When ferroelectric lithium metaniobate (+2.4% biaxial strain in the (11-20) plane) is calculated with HSE06@PBE, the computed minimum direct band gap is 5.371 eV. In experiments on unstrained LiNbO3 (R3c), the smallest direct gap is 4.12 eV (optical absorption).
When monoclinic MgZnCl4 (P2/m, monoclinic) is calculated with GLLB-SC (remark: doubtful), the hole effective mass (harmonic mean over directions) is 1.751 m0.
When cubic AuAgCd2 (Fm-3m, cubic) is calculated with MACE-MPA-0 (machine-learned potential), the frequency of the lowest Γ-point optical mode (negative values denote imaginary frequencies) is 74.29 cm-1.
When W3MoSe8 (Imm2) (+1% biaxial strain in the (001) plane) is calculated with PBE+D3(BJ), the computed minimum direct band gap is 1.203 eV.
We ran r2SCAN meta-GGA on monoclinic WMn3Co4P4 (Pm, monoclinic) (+2.25% biaxial strain in the (100) plane) and found that its net magnetization is 0.92 μB per atom.
When rhombohedral scandium orthoaluminate (R-3c, rhombohedral) is calculated with MACE-MPA-0 (machine-learned potential) (remark: without LO-TO splitting), the maximum zone-center phonon frequency (no LO-TO splitting) is 731 cm-1.
When YFe2 (P63/mmc) (spins ferromagnetic) is calculated with r2SCAN meta-GGA, the net magnetization is 1.26 μB per atom. As measured, YFe2 (Fd-3m) has a saturation moment per atom of 0.97 μB.
When orthorhombic Ti2GaAl (Pmmm, orthorhombic) is calculated with GGA-PBEsol, the E_f is -0.47 eV/atom.
We ran LAK on orthorhombic titanium monosilicide (Cmmm, orthorhombic) (-1.5% biaxial strain in the (001) plane) and found that its density of states N(E) averaged over approximately EF ± 0.2 eV is 0.514 states/eV per atom, its strain energy per atom is 4.112 meV/atom and its ⟨σ∥⟩ (tension positive) is -2.760 GPa.
We ran r²SCAN+rVV10 on orthorhombic SnGeTe2 (Pmn21, orthorhombic) and found that its cell volume per atom is 30.3 A^3/atom.
We ran MS2 on a nanosheet of tin(II) oxide (+3% uniaxial strain along a shortest lattice vector) and found that its ionization potential (IP) is 5.71 eV.
We ran GGA-PBEsol on cubic CuIn5O8 (F-43m, cubic) (+0.5% uniaxial strain along [001]) and found that its density of states N(E) averaged over approximately EF ± 0.4 eV is 0.215 states/eV per atom.
When Ba2YTaO6 (P4/mmm) (-1% uniaxial strain along [110]) is calculated with GGA-PBE, the effective mass of electrons is 0.60 m0.
We ran GGA-PBEsol on cubic Ba2ZrTiO6 (Fm-3m, cubic) and found that its E_f is -3.30 eV/atom.
When K2NaCl3 (P-3m1) (+2.4% biaxial strain in the (0001) plane, other dimensions held) is calculated with GGA-PBE, the frequency of the lowest Γ-point optical mode (negative values denote imaginary frequencies) is 63.66 cm-1, the average high-frequency dielectric constant is 2.319, the mean long-wavelength refractive index is 1.523 and the optical birefringence (extraordinary minus ordinary) is 0.000.
When rhombohedral MgZnHfSiO6 (R3, rhombohedral) is calculated with DFT-LDA (remark: doubtful: it includes the strain energy of another functional's geometry), the E_f is -2.93 eV/atom.
We ran GGA-PBE on tetragonal copper zinc tin sulphide (I-42m, tetragonal) and found that its cell volume per atom is 20.4 A^3/atom. Measurements on Cu2ZnSnS4 (I-4) find a volume of 20.02 Å³/atom (293 K, diffraction).
When anatase-type tin(IV) oxide (+2.4% biaxial strain in the (001) plane) is calculated with GW (G₀W₀@PBE), the computed E_gap is 2.91 eV. In experiments on SnO2 (P42/mnm), the band gap is 3.5 eV (n-type electrode).
When trigonal MoReS2Se2 (P3m1, trigonal) is calculated with PBE+D3(BJ), the density of states N(E) averaged over approximately EF ± 0.2 eV is 0.484 states/eV per atom.
We ran HSE06@PBE on rhombohedral GeSi3 (R3m, rhombohedral) (+0.75% biaxial strain in the (0001) plane) and found that its computed minimum direct band gap is 1.583 eV.
We ran DFT-LDA on MoSTe (Cm) and found that its cell volume per atom is 21.4 A^3/atom.
We ran GFN1-xTB (tight binding) on rhombohedral Co4GeSi3 (R3, rhombohedral) (+0.5% uniaxial strain along [0001]) (remark: without LO-TO splitting) and found that its maximum zone-center phonon frequency (no LO-TO splitting) is 411 cm-1.
We ran EAM (force field) on Fe2PtNi5 (Pmm2) (+1% uniaxial strain along [001]) and found that its strain energy per atom is 0.284 meV/atom and its uniaxial stress (+ tensile, − compressive) is 0.839 GPa.
When spinel mercury thiochromite is calculated with r2SCAN meta-GGA, the net magnetization is 0.86 μB per atom. Measurements on it find a saturation moment per atom of 0.764 μB (spinel).